DFT results

r2SCAN meta-GGA gives ScB6As7 (R3) (using the AlB6As7 cell parameters) a bulk modulus of 131 GPa.
DFT (PBEsol) gives Pb6Zn4Se2TeS7 (Pm) a hole eff. mass (directional harmonic avg.) of 0.558 m₀.
revTPSS predicts that Pb2H3Br (P-3m1) has a reflectance R at λ = 589 nm of 37.88 %, a RI at 589 nm of 4.159, a k at 589 nm of 0.406, a RI at 193 nm of 1.086 and a k at 193 nm of 2.080.
OFR2 predicts that Mo2C (Pbcn) has an average DOS within approximately ±0.4 eV of the Fermi level of 0.573 states/eV per atom.
PET-OMAD-S (machine-learned potential) gives BaCuPS4 (I-4) a formation enthalpy of -0.9 eV/atom.
r2SCAN meta-GGA predicts that PdCuAsSeS (Cmc21) has a mean atomic volume of 19 Å^3/atom.
Stillinger-Weber (force field) gives CdHg2ZnS4 (C2) a relative energy E_rel (reference: I-42m ordering) of -1.343 meV per atom.
r2SCAN meta-GGA predicts that MgSnP2O8 (C2/m) ((010) biaxial strain, ε = -1%) has a strain-induced change in total energy of 1.464 meV per atom and a mean in-plane stress σ_∥ (positive = tensile) of -1.554 GPa.
PET-OMat-S (machine-learned potential) gives BaSrCo4O8 (P-31m) (remark: not the ground state) a mean atomic volume of 15 Å^3/atom.
MS1 gives A15 tungsten (-1% uniaxial strain parallel to [110]) a theoretical electronic band gap of 0.0 eV. As measured, unstrained W (β, Pm-3n) has a band gap of 0 eV (a metal, no gap).
DFT (PBEsol) gives LaTiNO2 (I212121) ((001) biaxial strain, ε = +1%) a strain-induced change in total energy of 2.809 meV per atom and a mean in-plane stress σ_∥ (positive = tensile) of 3.911 GPa.
DFT (PBEsol) predicts that tetragonal SRO (I4/mcm) ((100) biaxial strain, ε = +1.2%) has a theoretical electronic band gap of 0.0 eV. In the lab, unstrained SrRuO3 (phase not stated) shows a band gap of 0 eV (metallic, no gap).
TPSS predicts that α-Ta2C (P-3m1) has an average DOS within approximately ±0.2 eV of the Fermi level of 0.242 states/eV per atom.
HSE06+D3 predicts that Hf4O4TeS3 (Pmm2) (remark: doubtful: the cells may differ in a second way, such as a distortion that only some of them made, so their differences needn't come from the stated change) has an energy per atom referenced to the I4mm-ordered phase with 57% unlike pairs of 26.55 meV per atom.
r2SCAN meta-GGA predicts that NbAu2 (P6/mmm) has an average DOS within approximately ±0.2 eV of the Fermi level of 0.304 states/eV per atom and a ⟨v_F⟩ of 6.244 10⁵ m/s.
SCAN predicts that V9Nb2 (C2/m) (under an applied pressure of 9 GPa) has an average DOS within approximately ±0.4 eV of the Fermi level of 1.480 states/eV per atom.
DFT (PBEsol) gives Pt2Ni3 (I4/mmm) (using the Pt2Ag3 cell parameters) an elastic stiffness constant C44 of -1.89 GPa and a max. atomic spin moment m_s of 0.866 μB.
DFT (PBEsol) predicts that Co8NiAg (P3m1) (biaxially strained by +3% in the (11-20) plane, cell otherwise fixed) has an average nearest-neighbor distance of 2.454 Å, a minimum distance from Ni to its nearest neighbors of 2.505 Å and a first-shell Ni bond distance (max.) of 2.566 Å.
r2SCAN meta-GGA gives NiCo2Al3 (I4/mmm) a S-wave velocity of the polycrystalline material of 4.230 km s⁻¹ and a Θ_D (elastic) of 617.6 K.
r2SCAN meta-GGA gives triclinic magnesium pyrovanadate (+1% axial strain along [010] at fixed cross-section) (remark: doubtful) a hole eff. mass (directional harmonic avg.) of 2.631 m₀.
MACE-MPA-0 (machine-learned potential) gives Ta2Ni2Zn3 (C2/m) a Voigt–Reuss–Hill shear modulus of 60.15 GPa, a modulus of elasticity (Hill average) of 157.4 GPa, a Poisson's ratio (Voigt–Reuss–Hill average) of 0.308, a speed of sound (longitudinal, polycrystalline) of 4.399 km s⁻¹, a S-wave velocity of the polycrystalline material of 2.316 km s⁻¹ and a Θ_D (elastic) of 317.7 K.
r2SCAN meta-GGA predicts that V6SnPb (Pm-3) (on the lattice of V6AlSn) has an average nearest-neighbor distance of 2.475 Å and a mean bond length between the Pb site and its 12 nearest neighbours of 2.725 Å.
rev-vdW-DF2 gives WSeTe (P-3m1) a theoretical direct gap E_g,dir of 0.611 eV.
DFT (PBEsol) predicts that Mn5Si3-type pentaniobium trisilicide has a mean atomic volume of 16 Å^3/atom. When Nb5Si3 (I4/mcm) is measured, the volume is 16.03 Å³/atom (diffraction).